Calculated properties

PBE+D3(BJ) gives phosphorus on the sulfur site (P<sub>S</sub>) (site 1 of 4) in gallium monosulfide (space group P6<sub>3</sub>mc) (1 in 24) a calculated widest gap near the Fermi level of 1.004 eV and a calculated gap between filled and empty levels of 0.000 eV. Experiment gives undoped GaS (2H beta layered hexagonal, P63/mmc) a band gap of 2.58 eV (300 K, optical absorption). PBE0@PBE gives a neutral vacancy on the nitrogen sublattice (V<sub>N</sub>) (next to 2 Ge and 1 Si) in GeSiN<sub>2</sub>O (space group P1) (30-atom cell) (remark: doubtful) a calculated widest gap near the Fermi level of 2.048 eV. DFT-PBE gives carbon on the nitrogen site (C<sub>N</sub>) (next to 3 Ga and 3 Sc) in ordered Sc<sub>0.75</sub>Ga<sub>0.25</sub>N (space group R-3m) (1 in 16) a calculated widest gap near the Fermi level of 0.419 eV and a calculated gap between filled and empty levels of 0.000 eV. DFT-HSE06 predicts that Al<sub>3</sub>As<sub>2</sub>Sb (space group P3m1) has a calculated widest gap near the Fermi level of 1.109 eV and a calculated gap between filled and empty levels of 1.109 eV. DFT-PBEsol predicts that aluminum on the magnesium site (Al<sub>Mg</sub>) (site 3 of 3) in Mg<sub>5</sub>Zn<sub>2</sub>O<sub>7</sub> (space group R-3m) (20% Al) has a calculated widest gap near the Fermi level of 1.937 eV and a calculated gap between filled and empty levels of 0.000 eV. DFT-PBEsol predicts that Ba<sub>3</sub>HfTi<sub>2</sub>O<sub>9</sub> (space group Cmm2) has a calculated widest gap near the Fermi level of 2.219 eV and a calculated gap between filled and empty levels of 2.219 eV. HSEsol gives ordered Ge<sub>0.875</sub>Si<sub>0.125</sub> (space group P3m1) a calculated widest gap near the Fermi level of 0.687 eV and a calculated gap between filled and empty levels of 0.687 eV. DFT-r2SCAN predicts that the neutral hydrogen interstitial (H<sub>i</sub>) in ordered In<sub>0.2</sub>Al<sub>0.8</sub>P<sub>0.6</sub>As<sub>0.4</sub> (space group Cm) (30-atom cell) has a calculated widest gap near the Fermi level of 1.066 eV and a calculated gap between filled and empty levels of 0.000 eV. DFT-HSE06 gives C (space group Fd-3m) a calculated widest gap near the Fermi level of 5.308 eV and a calculated gap between filled and empty levels of 5.308 eV. When it is measured, the band gap is 5.47 eV (diamond, 300 K). revTPSS predicts that a nanosheet of BiSc<sub>3</sub>Se<sub>2</sub>Te<sub>3</sub>S has a calculated widest gap near the Fermi level of 0.881 eV and a calculated gap between filled and empty levels of 0.881 eV. DFT-HSE06 gives ordered Mg<sub>0.25</sub>Hg<sub>0.25</sub>Zn<sub>0.5</sub>S (space group P3m1) a calculated widest gap near the Fermi level of 1.951 eV and a calculated gap between filled and empty levels of 1.951 eV. B3LYP gives Sb substituting for Hf in HfGeO4 (space group C2/c) (1 in 4) a calculated widest gap near the Fermi level of 2.651 eV and a calculated gap between filled and empty levels of 0.000 eV. DFT-HSE06 predicts that NaAg<sub>2</sub>Br<sub>2</sub>I (space group P3m1) has a calculated widest gap near the Fermi level of 2.599 eV and a calculated gap between filled and empty levels of 2.599 eV. DFT-PBEsol gives neutral cadmium on the calcium site (Cd<sub>Ca</sub>) in CaCdSi<sub>2</sub>O<sub>6</sub> (space group C2/c) (40-atom cell) a calculated widest gap near the Fermi level of 3.159 eV and a calculated gap between filled and empty levels of 3.159 eV. r2SCAN+rVV10 gives WMoSe2Te2 (space group P3m1) a calculated widest gap near the Fermi level of 0.805 eV and a calculated gap between filled and empty levels of 0.805 eV. DFT-HSE06 gives ordered Zr<sub>0.25</sub>Ti<sub>0.75</sub>O<sub>2</sub> (space group P1) a calculated widest gap near the Fermi level of 4.092 eV and a calculated gap between filled and empty levels of 4.092 eV. HSE06@PBE predicts that magnesium on the zinc site (Mg<sub>Zn</sub>) in rock-salt zinc monoxide (space group Fm-3m) (1 in 16) has a calculated widest gap near the Fermi level of 2.577 eV and a calculated gap between filled and empty levels of 2.577 eV. Experimentally, undoped ZnO (P63mc) has a band gap of 3.2 eV (300 K). r2SCAN+D3(BJ) gives a neutral S vacancy (site 4 of 4) in WMo3S8 (space group Pmm2) (24-atom cell) a calculated widest gap near the Fermi level of 0.253 eV and a calculated gap between filled and empty levels of 0.253 eV. AM05 predicts that a neutral vacancy on the oxygen sublattice (V<sub>O</sub>) (site 3 of 4) in ordered Sn<sub>0.25</sub>Ge<sub>0.75</sub>O<sub>2</sub> (space group P2) (24-atom cell) has a calculated widest gap near the Fermi level of 1.491 eV and a calculated gap between filled and empty levels of 1.491 eV. WC gives copper on the magnesium site (Cu<sub>Mg</sub>) in MgPbO<sub>3</sub> (space group R3c) (1 in 8) a calculated widest gap near the Fermi level of 0.601 eV and a calculated gap between filled and empty levels of 0.000 eV. PBE+D3 gives a neutral vacancy on the arsenic sublattice (V<sub>As</sub>) (next to 1 Al and 3 Ga) in ordered Ga<sub>0.2</sub>Al<sub>0.8</sub>P<sub>0.6</sub>As<sub>0.4</sub> (space group Cm) (30-atom cell) (remark: doubtful: the moment doesn't fit the electron count, so bands are partly filled on this k-mesh) a calculated widest gap near the Fermi level of 0.441 eV and a calculated gap between filled and empty levels of 0.000 eV. DFT-HSE06 predicts that phosphorus on the oxygen site (P<sub>O</sub>) in magnesium monoxide (space group R-3m) (under -2.4% of biaxial strain in the (111) plane, 1 in 16) has a calculated widest gap near the Fermi level of 3.785 eV, a calculated gap between filled and empty levels of 0.000 eV, a net spin moment of the cell of 1 μB and a largest spin moment on one atom of 0.340 μB. Measurements on undoped MgO (Fm-3m) find a band gap of 7.8 eV. PBE0@PBE predicts that rock-salt lead monoselenide (space group Fm-3m) has a calculated widest gap near the Fermi level of 1.171 eV and a calculated gap between filled and empty levels of 1.171 eV. As measured, PbSe (Fm-3m) has a band gap of 0.28 eV (direct). DFT-HSE06 gives InAlS<sub>3</sub> (space group R3c) a calculated widest gap near the Fermi level of 2.724 eV and a calculated gap between filled and empty levels of 2.724 eV. DFT-HSE06 predicts that nitrogen on the oxygen site (N<sub>O</sub>) in 2H-copper(I) gallium oxide (1 in 16) has a calculated widest gap near the Fermi level of 1.502 eV, a calculated gap between filled and empty levels of 0.000 eV, a net spin moment of the cell of 1 μB and a largest spin moment on one atom of 0.305 μB. In the lab, undoped CuGaO2 (delafossite) shows an optical gap of 3.6 eV (direct absorption edge). DFT-PBEsol gives antimony on the zinc site (Sb<sub>Zn</sub>) in zinc gallium oxide (space group I4<sub>1</sub>/amd) (1 in 4) a calculated widest gap near the Fermi level of 1.154 eV and a calculated gap between filled and empty levels of 0.000 eV. DFT-PBE predicts that tellurium on the sulfur site (Te<sub>S</sub>) (next to 3 Mo) in ordered W<sub>0.5</sub>Mo<sub>0.5</sub>SSe (space group P3m1) (1 in 8) has a calculated widest gap near the Fermi level of 0.718 eV and a calculated gap between filled and empty levels of 0.718 eV. Experiment gives W0.5Mo0.5SSe (alloy, P63/mmc) an optical gap of 1.74 eV (nanostructure, UV-Vis absorbance). HSE06@PBE predicts that neutral hafnium on the zirconium site (Hf<sub>Zr</sub>) (site 1 of 2) in ordered Hf<sub>0.25</sub>Zr<sub>0.75</sub>O<sub>2</sub> (space group Amm2) (24-atom cell) has a calculated widest gap near the Fermi level of 6.210 eV and a calculated gap between filled and empty levels of 6.210 eV. HSE06@PBE predicts that ordered Sn<sub>0.2</sub>Si<sub>0.8</sub>C (space group P3m1) has a calculated widest gap near the Fermi level of 1.466 eV and a calculated gap between filled and empty levels of 1.466 eV. r2SCAN+D4 gives Ba substituting for Rb in RbAu (space group Pm-3m) (6.25% Ba) a calculated widest gap near the Fermi level of 0.423 eV and a calculated gap between filled and empty levels of 0.000 eV. PBE0@PBE gives neutral v_Te (6-fold site) in a sheet of Sb2SSeTe (20-site supercell) a calculated widest gap near the Fermi level of 1.390 eV and a calculated gap between filled and empty levels of 1.390 eV. DFT-r2SCAN predicts that a neutral vacancy on the germanium sublattice (V<sub>Ge</sub>) (site 2 of 2) in ordered Hf<sub>0.5</sub>Zr<sub>0.5</sub>GeO<sub>4</sub> (space group C2) (24-atom cell) has a calculated widest gap near the Fermi level of 3.067 eV and a calculated gap between filled and empty levels of 1.194 eV.